Computed values

Compound, Symmetry, Case, experiment, Theory, Result
sodium iron oxide (NaFe2O4), P-1, -, -, HSE06, band gap by HSE06 2.17 eV
intermetallic Li7Sn, Fm-3m, -, -, r2SCAN, volume 19 Å³ per atom
Co3Fe9O16, P-4m2, transition: Curie, -, r2SCAN+U fit to orders, mean-field Curie temperature by the fit to orders 420 K; Curie-Weiss temperature by the fit to orders -320 K; magnon bandwidth by the fit to orders 105 meV; spin-wave stiffness by the fit to orders 186 meV Å²
BaGeF6, P4_2/mcm, -, BaGeF6 (R-3m): volume = 13.63 Å³/atom (diffraction), r2SCAN, volume 15 Å³ per atom
Tm2TeS2, Immm, -, -, r2SCAN, energy of formation -2.0 eV per atom
Rh2Ge3Te3, R-3, -, -, r2SCAN, volume 23 Å³ per atom
Cs2WO3Te, C2/m, -, -, PBEsol, net moment 0.0 μB per atom
Bi2OCl3F, P-1, -, -, r2SCAN, computed least direct gap 3.63 eV
iron chromium bromide (Fe2CrBr6), Pnnm, -, -, r2SCAN+U+rVV10, net moment 0.0 μB per atom
NaLaNbMoO6, P2_1, -, -, r2SCAN, largest atomic moment 1.43 μB; magnetisation 0.00 T; lead of parallel spins over the best other order -80 meV per magnetic atom
intermetallic CaAu2, Fddd, spin-unpolarized, -, r2SCAN, energy of formation -0.7 eV per atom
Ac2Ti2As2O3, I4/mmm, -, -, r2SCAN, shear modulus 57 GPa
ZrH3, R-3c, -, -, r2SCAN, density 5.22 g/cm³; cohesive energy 3.45 eV/atom; states at Fermi level 0.243 per eV per atom
intermetallic Os3Al5, P4/mmm, -, -, r2SCAN, density 10.68 g/cm³; energy above competing phases 7 meV/atom; cohesive energy 5.88 eV/atom; states at Fermi level 0.19 per eV per atom
Mo2ZnN, P-6m2, -, -, r2SCAN, net moment 0.0 μB per atom
YBi3O4S2, Cm, -, -, rev-vdW-DF2, volume 17 Å³ per atom